First-principles data

- C8P4N12S8 [P-1]: HSE computed smallest direct gap 4.45 eV
- ZrSi2N4 [R-3m]: r²SCAN ρ_calc 4.28 g/cm^3, atomisation energy per atom 6.07 eV per atom
- Ta35WN18(100) slab [Cm]: GGA-PBEsol surface formation energy 3.1 J m⁻²
- SnGe2Si2 [C2/m]: r2SCAN+rVV10 ρ_calc 4.54 g/cm^3, formation energy with respect to competing phases 75 meV atom⁻¹, atomisation energy per atom 4.17 eV per atom
- CaBi4Si3O13(11-22) slab [P63]: r²SCAN (remark: perhaps lowered by a distortion) surface formation energy 1.0 J m⁻²
- ordered Sn0.25Ge0.5Si0.25 [Pc], neutral tin monovacancy (VSn): r²SCAN ΔM_tot per vacancy 0.00 μB
- Tm2HfSb6 [P-62m]: GGA-PBEsol (remark: 4f moments left out) net magnetic moment μ 0.0 μ_B/atom
- Ca5Cu4AuN5 [P42/m]: the study of doping limits (r2SCAN, against HSE06's band edges) p-type doping limit relative to the valence band maximum -0.12 eV, n-type doping limit below the CBM -0.08 eV
- CsAlO(TeO3) [Pna21]: r²SCAN G-modulus 13 GPa, elastic modulus (E) 30 GPa
- sulvanite-type Cu3TaS4(100) slab: r²SCAN (remark: may be polar) surface formation energy 0.7 J m⁻²
- NaBiS2 [P41212]: r²SCAN computed smallest direct gap 1.50 eV; vs measured: NaBiS2 (alloy, Fm-3m): band gap 1.4 eV (nanostructure, optical absorption)
- Ca3Sc2Hf5N10 [C2/m]: r²SCAN volume per atom 12 A^3/atom
- MgZrNi4 [F-43m]: r²SCAN G-modulus 78 GPa, elastic modulus (E) 201 GPa
- CoFe5N6 [C2]: r²SCAN E_form -0.1 eV per atom
- LiGeSeS [P1]: r2SCAN+D4 volume per atom 22 A^3/atom
- AgMg2InS4 [Pmn21]: r²SCAN E_form -1.1 eV per atom
- Ce3O [P4/nmm]: GGA-PBEsol ρ_calc 8.96 g/cm^3, formation energy with respect to competing phases 79 meV atom⁻¹, DOS at the Fermi level 1.77 per eV per atom
- Ti15Sn4WO40 [P1]: r2SCANh computed band-gap energy 1.1 eV
- RbLuO2 [R-3m]: r²SCAN ρ_calc 7.47 g/cm^3, formation energy with respect to competing phases -98 meV atom⁻¹, atomisation energy per atom 5.64 eV per atom; vs measured: density 7.6 g/cm³
- NiPt2Ag2 [R-3m]: r2SCAN+rVV10 volume per atom 15 A^3/atom
- FeB2 [Pmmn]: r²SCAN volume per atom 8 A^3/atom; vs measured: FeB2 (P6/mmm): volume 8.12 Å³/atom (diffraction)
- ThZrN2 [R-3m]: r²SCAN E_form -1.8 eV per atom
- Gd2O2(SO4) [C2/c]: r²SCAN volume per atom 12 A^3/atom
- HfGe [Pnma]: r²SCAN ω_p,min over all directions 2.44 eV, max. eigenvalue of the ω_p tensor 2.66 eV, plasma energy along the a direction 2.44 eV, intraband plasma frequency for b-axis polarisation 2.66 eV, ω_p,c 2.58 eV, Fermi velocity (RMS average) 5.26 10⁵ m/s
- CaY2O4 [Fd-3m]: HSE computed band-gap energy 5.8 eV
- Ce7Y2Pt2Pa2O24 [Imm2]: HSE computed band-gap energy 2.1 eV
- WSbAsSe2 [Pca21]: r²SCAN r2SCAN-calculated ε_inf 18.80
- In2Ga4S9 [Cmc21]: r2SCAN+rVV10 ρ_calc 4.10 g/cm^3, formation energy with respect to competing phases 23 meV atom⁻¹, atomisation energy per atom 3.79 eV per atom
- ZnZr6N4 [Cmcm]: r²SCAN net magnetic moment μ 0.0 μ_B/atom
- 4Hb-TaS2: r2SCAN+rVV10 volume per atom 19 A^3/atom; vs measured: TaS2 (Fmm2): volume 35.06 Å³/atom (diffraction)
- Ca2Pd7ZnP3 [I-4m2], (001) surface: r²SCAN r2SCAN energy change on adsorption of N2 without dissociation -0.29 eV
- Cs2HfO3 [Cmcm]: G0W0 with spin-orbit coupling computed band-gap energy 6.2 eV